DFT results

PtVTiS6 (Cm), -2% biaxial strain in the (010) plane; rev-vdW-DF2; magnetic moment 0.1 μB per atom
NbMn2Fe (P4/mmm), on the lattice of NbRu2Fe; WC; magnetic moment 1.2 μB per atom
Ni5Pt3 (I-4m2); DFT (LDA); magnetic moment 0.5 μB per atom
Co2B (I4/mcm); DFT-PBEsol; magnetic moment 0.6 μB per atom; vs measured: saturation moment per atom 0.507 μB (printed per 3d atom)
Ti3Pd2PtIn3 (P-62m), +1.2% uniaxial strain along [0001]; HISS; magnetic moment 0.4 μB per atom
Fe4ReV (F-43m), +2% biaxial strain in the (001) plane, other dimensions held; DFT-PBEsol; magnetic moment 0.7 μB per atom
BiCu2CeO2Se2 (P4mm); DFT-HSE06; magnetic moment 0.1 μB per atom
PtTbC2 (Amm2), -2% uniaxial strain along [100]; DFT-r2SCAN (remark: doubtful: the cells may be in different spin or electronic states, so their differences needn't come from the stated change); magnetic moment 1.5 μB per atom
Al2Hg2FeMn3 (Fmmm); DFT-PBEsol; magnetic moment 1.3 μB per atom
Cu2Sb-type manganese aluminum germanide (P4/nmm), -1% uniaxial strain along [100]; DFT (LDA); magnetic moment 0.7 μB per atom; vs measured: MnAlGe (P4/nmm): net moment 0.567 μB/atom (extrapolated to 0 K, by magnetisation measurements, on a single crystal)
LaMnTiPb2 (I-4m2); DFT (LDA) (remark: not the ground state; doubtful); magnetic moment 0.4 μB per atom
Fe2Pt3Ni7 (C2/m); DFT-HSE06; magnetic moment 1.2 μB per atom
CoCu4Si2S7 (C2); mBJ (remark: not the ground state); magnetic moment 0.2 μB per atom
Ni3Ir7 (C2/m), +1.5% biaxial strain in the (001) plane; DFT-r2SCAN (remark: doubtful); magnetic moment 0.5 μB per atom
Fe6Co (R-3m); DFT-r2SCAN; magnetic moment 2.5 μB per atom
NiCo (Pm-3m); optB86b-vdW; magnetic moment 1.1 μB per atom; vs measured: NiCo (alloy, Fm-3m): saturation moment per atom 1.235 μB (magnetic induction)
NbCoSe2 (P-4m2); DFT (LDA); magnetic moment 0.0 μB per atom
VP2O6F2 (P-3); r2SCAN+D3(BJ); magnetic moment 0.1 μB per atom
Ni7PtCoFe3 (Pmmm), -0.5% biaxial strain in the (001) plane; DFT-r2SCAN; magnetic moment 1.4 μB per atom
Al8PtHgGd2Ge4 (C2/m); DFT-HSE06; magnetic moment 0.9 μB per atom
Nb4RuCo4Ni (P4/mmm); DFT-PBEsol (remark: doubtful); magnetic moment 0.3 μB per atom
silver chromium thiophosphate (P2/c), +1.2% uniaxial strain along [001]; r2SCAN+rVV10 (remark: not the ground state); magnetic moment 0.3 μB per atom
PuGa (I4/mmm); DFT (LDA) (remark: doubtful: it relaxed to a cell whose proportions differ from the given one's by over 8%); magnetic moment 2.5 μB per atom
CeBr3 (Cmcm); TASK; magnetic moment 0.2 μB per atom
SrNiYTaO6 (F-43m); SCAN; magnetic moment 0.2 μB per atom
Pb2FeZrO6 (Fm-3m), on the lattice of TiFePb2O6; TM; magnetic moment 0.2 μB per atom
Ag6Au2Mn (P-1), -1% uniaxial strain along [100]; DFT-r2SCAN; magnetic moment 0.5 μB per atom
Ni2Ca3O6 (R-3c); DFT-r2SCAN; magnetic moment 0.2 μB per atom
C12H16Cl2CuN4O2 (P-1); r2SCAN+D3(BJ); magnetic moment 0.0 μB per atom
TaMoSeTe3 (P3m1); DFT-HSE06; magnetic moment 0.1 μB per atom
ZrVS3Se (Pm), +1.5% uniaxial strain along [010]; MS-B86bl; magnetic moment 0.2 μB per atom
KCuMnCl6 (P312); r2SCAN+rVV10; magnetic moment 0.6 μB per atom